trigonal ordered Si0.5Ge0.5 (P3m1, trigonal), at p = 1.5 GPa by DFT-LDA -> calculated Eg 0.41 eV; vs lab value: Si0.5Ge0.5 (alloy, amorphous): optical gap 1.43 eV (film, hydrogenated a-Si,Ge:H, about 50 at.% Ge, magnetron sputtered, Tauc plot)
Cs3RbAu2P2 (Pm) by revM11 -> calculated Eg 5.41 eV
rhombohedral ordered CdS0.5Se0.5 (R3m, rhombohedral), (0001) plane strained biaxially by +3% by DFT (PBEsol) -> calculated Eg 0.53 eV
cubic Ba2RhNbO6 (Fm-3m, cubic) by PBE0-1/3 -> calculated Eg 4.59 eV
monoclinic ordered In0.5Al0.25Ga0.25S (C2, monoclinic) by sX-LDA -> calculated Eg 1.24 eV
trigonal Ga4NP2Sb (P3m1, trigonal), ε = +2% along [1-100], all other strain components zero by r2SCAN+rVV10 -> calculated Eg 0.00 eV
orthorhombic HfAuZn2 (Immm, orthorhombic) by WC -> calculated Eg 0.00 eV
tetragonal Hf2Ir2BiSb (P-4m2, tetragonal) by r2SCANh -> calculated Eg 1.02 eV
trigonal CdZn2Se3 (P3m1, trigonal), at p = 1.5 GPa by QSGW -> calculated Eg 2.53 eV
chalcopyrite ZnSiAs2 (I-42d, tetragonal), at p = 1.5 GPa by DD-RSH-CAM -> calculated Eg 1.75 eV; vs lab value: ZnSiAs2 (I-42d) at ambient pressure: band gap 1.7 eV
rhombohedral Mg2SCl2 (R-3m, rhombohedral) by HSE06+D3(BJ) -> calculated Eg 5.20 eV
tetragonal NbVRu2 (P4/mmm, tetragonal) by DFT (PBEsol) -> calculated Eg 0.00 eV
hexagonal ZrPtIn (P-62m, hexagonal) by hybrid DFT (HSE06) -> calculated Eg 0.00 eV
InAl2BAs4 (Amm2), on the lattice of InAl2BP4 by BEEF-vdW (remark: doubtful: the gap is so narrow that the bands may be crossed or inverted) -> calculated Eg 0.14 eV
beta-ThCl4 by DFT (r2SCAN) -> calculated Eg 4.19 eV
cubic Ca3SiO5 (P-43m, cubic) by hybrid DFT (HSE06) -> calculated Eg 4.91 eV